DFT results

tetragonal CaY₂Pt₃ (space group P4/mmm); MACE-MPA-0 (machine-learned potential); K_0: 81 GPa
trigonal Sn₂Ge₇Si₃ (space group P3m1); vdW-DF3-opt2; mean atomic volume: 24.3 A^3/atom
orthorhombic MgMn₂Se₂Te (space group Imm2), in the MgZn₂Se₂Te lattice; HSE; lowest q = 0 optical phonon frequency ν_opt (minus sign if imaginary): 44.64 cm^-1
BaBeSbH (space group P3m1); HSE; computed VBM–CBM gap: 1.89 eV
Ga2PAs (space group P3m1); PBEsol on HSE06 bands+SOC; directionally averaged electron mobility at 300 K: 1207 cm²/(V s); electron mobility (⊥ c, 300 K): 1630 cm²/(V s); μ_e,∥c (300 K): 361.1 cm²/(V s); mean μ_e in the strained plane at 300 K: 1630 cm²/(V s); 300 K electron mobility, perpendicular to the plane of strain: 361.1 cm²/(V s); μ_h (300 K, directional average): 541.0 cm²/(V s); vs lab value: GaP0.5As0.5 (alloy, F-43m): electron mobility = 250 cm²/(V s) (single crystal, film, 1.5e+17 carriers per cm³, 300 K, epitaxial, n-type, Se, Te or Sn doped)
orthorhombic NbSi₂ (niobium disilicide) (space group Cmcm), -1.2% (001) biaxial strain; PBEsol+DMFT; maximum long-time d-shell magnetic moment in the paramagnetic phase: 0.050 μB; largest instantaneous d-shell moment m_inst: 1.702 μB; effective mass enhancement: 1.058
monoclinic AuGeAs₂ (space group C2/m), +1.5% biaxial (010) strain at constant perpendicular cell length; optB88-vdW; N(E) within ~0.2 eV of E_F: 0.383 states/eV per atom; Fermi-surface average of v_F: 8.347 10⁵ m/s
monoclinic Cd₂Si₂PSbAs₂ (space group C2), -1% axial strain in the [010] direction; r²SCAN; computed minimum direct band gap: 0.977 eV
Cd4SSeTe2 (space group R3m), at 3 GPa; HSE; computed VBM–CBM gap: 0.00 eV
rhombohedral CoPt₂Al₄ (space group R3̄m); MACE-MPA-0 (machine-learned potential); Hill shear modulus: 70.19 GPa; E_VRH: 183.5 GPa; stiffness matrix element C11: 263.5 GPa; stiffness matrix element C12: 117.9 GPa; stiffness matrix element C13: 101.8 GPa; stiffness matrix element C33: 257.5 GPa
ScGe (space group P21/m); LDA; mean atomic volume: 18.0 A^3/atom
HgCdTe2 (space group Cm); GGA-PBEsol; lowest q = 0 optical phonon frequency ν_opt (minus sign if imaginary): 21.10 cm^-1
orthorhombic HfNb₂WP₄ (space group Pmm2); r²SCAN+SOC; mean atomic volume: 16.0 A^3/atom
tetragonal VGeO₄ (space group I4̄), -1% axial strain in the [001] direction; GGA-PBEsol (remark: without LO-TO splitting); highest optical phonon frequency at Γ: 833 cm^-1
rhombohedral Na₂LiInBr₆ (space group R3); GGA-PBEsol; K_0: 12 GPa
cubic YScRhNi (space group F4̄3m); r²SCAN; intrinsic resistivity at 300 K: 8.7 μΩ cm
tetragonal Y₂ZrN₃ (space group I4/mmm); HSE; lowest q = 0 optical phonon frequency ν_opt (minus sign if imaginary): 169.9 cm^-1
KRbH2F4 (space group I422); DD-r²SCANH+SOC; computed minimum direct band gap: 13.02 eV
monoclinic Ba₂CN₂Cl₂ (space group C2/m); N12; K_0: 38 GPa
rhombohedral ordered AlP₀.₅Sb₀.₅ (space group R3m), +1.2% (0001) biaxial strain; r²SCAN; lattice parameter along the a axis: 4.162 Å; unit-cell edge length c: 20.16 Å; ρ: 3.404 g/cc; mean NN distance: 2.462 Å; minimum distance from Sb to its nearest neighbors: 2.607 Å; longest Sb bond length in the first coordination shell: 2.664 Å
ScInS2 (space group P63/mmc); GGA-PBEsol; lowest q = 0 optical phonon frequency ν_opt (minus sign if imaginary): 37.34 cm^-1
cubic Hf₃Te (space group Pm3̄n); GGA-PBEsol (remark: without LO-TO splitting); highest optical phonon frequency at Γ: 186 cm^-1
tetragonal YMn₂Sn₂ (space group I4/mmm), in the YMn₂Ge₂ lattice; PET-OMat-S (machine-learned potential) (remark: without LO-TO splitting); highest optical phonon frequency at Γ: 332 cm^-1
tetragonal Cs₂CdZrO₄ (space group I4̄); GGA-PBEsol (remark: doubtful); hole effective mass (harmonic mean over directions): 3.091 m_0
monoclinic Pt₂AgAu (space group P2/m); MS-PBEl; N(E) within ~0.2 eV of E_F: 0.496 states/eV per atom; Fermi-surface average of v_F: 6.230 10⁵ m/s
orthorhombic NbMoSi (space group Ima2); GGA-PBEsol; lowest q = 0 optical phonon frequency ν_opt (minus sign if imaginary): 148.4 cm^-1; electron-phonon coupling constant λ: 0.626; electronic mean free path at T = 300 K: 3.023 nm
tetragonal BeCdSe₂ (space group P4̄m2), +0.5% (001) biaxial strain; mTASK; computed minimum direct band gap: 3.274 eV
orthorhombic Mn₂InC₂ (space group Cmmm); PET-OMat-S (machine-learned potential) (remark: not the ground state; without LO-TO splitting); highest optical phonon frequency at Γ: 892 cm^-1
tetragonal LaAuAl₃ (space group I4mm); SOGGA; mean atomic volume: 20.3 A^3/atom
tetragonal CaBe₂N₂ (space group I4/mcm); r²SCAN; mean atomic volume: 10.5 A^3/atom; vs lab value: volume = 10.64 Å³/atom (diffraction)
rhombohedral LaScAsTe (space group R3m); r²SCAN; phonon-limited in-plane resistivity ρ_ab at 300 K: 50.53 μΩ cm; phonon-induced electrical resistivity in the c direction at 300 K: 194.9 μΩ cm; electron-phonon coupling constant λ: 0.385; electronic mean free path at T = 300 K: 3.747 nm
monoclinic Ba₂SrMg₂Sb₄ (space group C2/m); GGA-PBEsol; mean atomic volume: 32.8 A^3/atom